Simulation summary

L12 trinickel silicide by PET-OMat-S (machine-learned potential) => VRH shear modulus G 110.6 GPa, Hill-averaged Young's modulus 283.3 GPa, elastic constant C11 319.0 GPa, elastic constant C12 163.2 GPa, elastic constant C44 139.9 GPa, Hill-averaged Poisson ratio 0.281; vs measured: Young's modulus 139.3 GPa
nitratine (sodium nitrate) in R-3c by SevenNet-0 (machine-learned potential) => enthalpy of formation -1.0 eV/atom; vs measured: formation enthalpy -467.9 kJ/mol (298 K)
Zr3N2O3 in Cmcm, biaxial ε∥ = -1.2%, (001) plane by SevenNet-0 (machine-learned potential) => strain energy 3.965 meV atom⁻¹, mean in-plane normal stress in the tension-positive convention -3.602 GPa
In2AlN3 in I-4m2 by PET-MAD-S 1.6 (machine-learned potential) => cell volume per atom 14 Å3/atom
InGa2As2Sb in P3m1 by PET-MAD-S 1.6 (machine-learned potential) => cell volume per atom 27 Å3/atom
TiVO3 in R-3, biaxial ε∥ = +1%, (11-20) plane by PBE => highest spin moment of any atom 1.579 Bohr magnetons, strain energy 1.766 meV atom⁻¹, mean in-plane normal stress in the tension-positive convention 2.821 GPa
Ti2Ta2NbCo5 in P4/mmm, -1.5% biaxial strain in the (110) plane by PBEsol => a-axis lattice constant 2.828 Å, cell length c 16.42 Å, D_calc 10.70 g/cc, average nearest-neighbor distance 2.520 Å, d_min(Co–first shell) 2.423 Å, relative change in the (110) interplanar spacing 2.206 %
ordered Cd0.5Hg0.5S in P-4m2 by LDA => elastic constant C44 25.28 GPa, Hill-averaged Poisson ratio 0.380, polycrystalline longitudinal sound velocity 3.698 km/s, vt (polycrystal) 1.629 km/s, Debye characteristic temperature from elastic data 188.3 K
tellurium in Pm-3m, biaxial ε∥ = -3.6%, (001) plane by PBE (remark: doubtful) => density of states at the Fermi level 0.566 states/eV per atom, mean magnitude of the group velocity on the Fermi surface 14.93 10⁵ m/s, strain energy 31.50 meV atom⁻¹
NaScMn4As4 in C2/m by MACE-MPA-0 (machine-learned potential) => VRH shear modulus G 26.86 GPa, Hill-averaged Young's modulus 71.17 GPa, Hill-averaged Poisson ratio 0.325, polycrystalline longitudinal sound velocity 4.184 km/s, vt (polycrystal) 2.132 km/s, Debye characteristic temperature from elastic data 279.4 K
YPb3 in Pm-3m by LDA => a-axis lattice constant 4.759 Å, D_calc 10.94 g/cc, average nearest-neighbor distance 3.365 Å; vs measured: a = 4.813 Å (experimental value quoted from Havinga et al. 1970)
Ba2HfO4 in I4/mmm, -2% uniaxial strain parallel to [001] by PET-OMat-S (machine-learned potential) => frequency of the lowest Γ-point optical mode (negative values denote imaginary frequencies) 85.70 cm⁻¹
Ag2GaVTe4 in I-4 by PET-OMat-S (machine-learned potential) => B0 41 GPa
HfTi3N4 in Pm-3m by PBEsol => cell volume per atom 10 Å3/atom
antiperovskite La3InN in Pm-3m, at 1 gigapascals by LDA (remark: without LO-TO splitting) => top zone-centre optical mode 344 cm⁻¹
VSn3S8, nanosheet, under an in-plane biaxial strain of +3% by PBEsol (remark: doubtful) => mean normal membrane stress (tension positive) 2.327 N/m
CuAu-ordered GaP0.5As0.5 by HSE06 => calculated band gap Eg 1.7 eV; vs measured: GaP0.5As0.5 (alloy, F-43m): band gap 2.0 eV (300 K)
RuNi7Si4 in P-3m1 by revPBE => cell volume per atom 12 Å3/atom
Al3Sb2As in P3m1 by GW (G₀W₀@PBE) => calculated band gap Eg 1.1 eV
ScGa2In3N6 in C2/m by r2SCAN => d_min(Ga–first shell) 2.156 Å, longest Ga bond length in the first coordination shell 2.202 Å
KLaNiO3 in C2/m by PBE+U => net magnetic moment μ 0.0 μB/atom
LaGa2 in P6/mmm, +1.5% equibiaxial strain in (0001), other strain components zero by PBEsol => average nearest-neighbor distance 2.789 Å, d_min(La–first shell) 3.333 Å, longest La bond length in the first coordination shell 3.333 Å
carbon, nanosheet, uniaxial strain εyy = +1%, y in-plane and ⊥ shortest lattice vector by PBEsol (remark: without LO-TO splitting) => top zone-centre optical mode 1569 cm⁻¹
In2GaP3 in Imm2, +0.8% uniaxial strain parallel to [010] by PBEsol+D3 => cell volume per atom 23 Å3/atom